Simulation summary

[r2SCAN+rVV10] film of ZnSe(110) on CuInS2(110): work of separation (WoS) = 1.19 J/m², shortest nearest-neighbour distance across the interface = 2.30 angstrom, potential step due to the interface dipole = -0.0412 eV
[r2SCAN+rVV10] film of rhombohedral GeTe(11-20) on Gd2O3(110): work of separation (WoS) = 0.805 J/m², shortest nearest-neighbour distance across the interface = 1.85 angstrom, potential step due to the interface dipole = 2.07 eV
[r2SCAN+rVV10] P6222 NbGe2(0001) on Fm-3m PrH2(111), fit 3: work of separation (WoS) = 2.15 J/m², shortest nearest-neighbour distance across the interface = 1.95 angstrom, ΔΦ (NbGe2 relative to PrH2) = 1.52 eV
[r2SCAN+rVV10] I4/mmm Ba4As2O(001) on R-3c Al2O3(11-23): work of separation (WoS) = 1.72 J/m², shortest nearest-neighbour distance across the interface = 2.39 angstrom, potential step due to the interface dipole = -0.430 eV
[r2SCAN+rVV10 with HSE06 band edges] ZnTiO3(0001) covered by As2O5(110), fit 2: valence band discontinuity ΔE_v (positive if higher in As2O5) = -0.227 eV, conduction band discontinuity ΔE_c (positive if higher in As2O5) = -1.20 eV
[r2SCAN+rVV10] film of VN(100) on RbCaF3(100) (remark: this method failed a lab check: work of separation): work of separation (WoS) = 0.549 J/m²
[r2SCAN+rVV10 with HSE06 band edges] La2SiO5(010) covered by Ba5Sb4(201): valence band discontinuity ΔE_v (positive if higher in Ba5Sb4) = 3.62 eV, conduction band discontinuity ΔE_c (positive if higher in Ba5Sb4) = -1.91 eV
[r2SCAN+rVV10] film of Sr3P2O8(0001) on Ba3P2O8(0001): work of separation (WoS) = 1.33 J/m², shortest nearest-neighbour distance across the interface = 2.75 angstrom, potential step due to the interface dipole = 0.192 eV
[r2SCAN+rVV10 with HSE06 band edges] Ge4As2Te7(0001) covered by CdBr2(0001) [4H polytype]: valence band discontinuity ΔE_v (positive if higher in CdBr2) = -3.41 eV, conduction band discontinuity ΔE_c (positive if higher in CdBr2) = 0.313 eV
[r2SCAN+rVV10] film of CoPt(001) on SrWO4(001) (remark: this method failed a lab check: work of separation): work of separation (WoS) = 1.15 J/m²
[r2SCAN+rVV10 with HSE06 band edges] Ta2N(11-2-1) contact to cubic CdS(110) (remark: this method failed a lab check: a barrier's change between two metals on one substrate): electron Schottky barrier = -0.108 eV, hole Schottky barrier = 2.22 eV
[r2SCAN+rVV10 with HSE06 band edges] SrZn2P2(0001) covered by LaOS(110): valence band discontinuity ΔE_v (positive if higher in LaOS) = -0.203 eV, conduction band discontinuity ΔE_c (positive if higher in LaOS) = 0.865 eV
[r2SCAN+rVV10] film of InGaO3(0001) on Bi2Al4O9(100): work of separation (WoS) = 0.972 J/m², shortest nearest-neighbour distance across the interface = 1.79 angstrom, potential step due to the interface dipole = 0.789 eV
[r2SCAN+rVV10] film of CaZn2P2(10-11) on Sb2Se3(100): work of separation (WoS) = 0.360 J/m², shortest nearest-neighbour distance across the interface = 2.54 angstrom, potential step due to the interface dipole = -0.192 eV
[a dielectric-dependent hybrid with spin–orbit coupling] Ca0.5Pb0.5Zr0.5Hf0.5O3/KTaO3 heterojunction, strained to SrSnO3 (001) (remark: this method failed a lab check: barrier for electrons): conduction band discontinuity ΔE_c (positive if higher in KTaO3) = -1.78 eV
[r2SCAN meta-GGA] beta-gallium oxide hydroxide in No. 31: ΔH_f = -1.71 eV per atom; vs experiment: GaO(OH) (Pnma): formation enthalpy -705.1 kJ/mol (powder, from solubility measurements and heat-capacity entropy)
[r2SCAN+rVV10 with HSE06 band edges] Ge(100) covered by BaTe3(001): valence band discontinuity ΔE_v (positive if higher in BaTe3) = -1.14 eV, conduction band discontinuity ΔE_c (positive if higher in BaTe3) = -0.425 eV
[r2SCAN+rVV10] film of PtO2(100) on YOF(0001): work of separation (WoS) = 1.33 J/m², shortest nearest-neighbour distance across the interface = 1.97 angstrom, potential step due to the interface dipole = 1.24 eV
[r2SCAN+rVV10] Al3Sc(111)/Nb-terminated 211 MAX-type Nb2AlC(0001) stack: interfacial cleavage energy = 3.91 J/m², work of adhesion W_ad (at most 2γ_metal) = 3.00 J/m², Young contact angle θ_Y = 0 °, film–substrate separation = 2.41 angstrom
[r2SCAN+rVV10] film of FeB(001) on ZnGeAs2(100): shortest nearest-neighbour distance across the interface = 2.07 angstrom, potential step due to the interface dipole = 0.727 eV
[r2SCAN+rVV10 with HSE06 band edges] I4/mmm Sr4As2O(001) on R-3c Ga2O3(10-11): valence band discontinuity ΔE_v (positive if higher in Sr4As2O) = 3.68 eV, conduction band discontinuity ΔE_c (positive if higher in Sr4As2O) = 0.792 eV
[r2SCAN meta-GGA] Ga on GaAs(110): interfacial energy per unit area (γ_int) = 0.668 J/m²
[r2SCAN+rVV10] Fddd TiSi2(001) on Cmcm Pd3Te2(010): work of separation (WoS) = 2.69 J/m², shortest nearest-neighbour distance across the interface = 2.29 angstrom, ΔΦ (TiSi2 relative to Pd3Te2) = -0.793 eV
[r2SCAN+rVV10] Fm-3m Al(110) on P21/m PbTi3O7(100), fit 3: shortest nearest-neighbour distance across the interface = 1.80 angstrom, potential step due to the interface dipole = 0.984 eV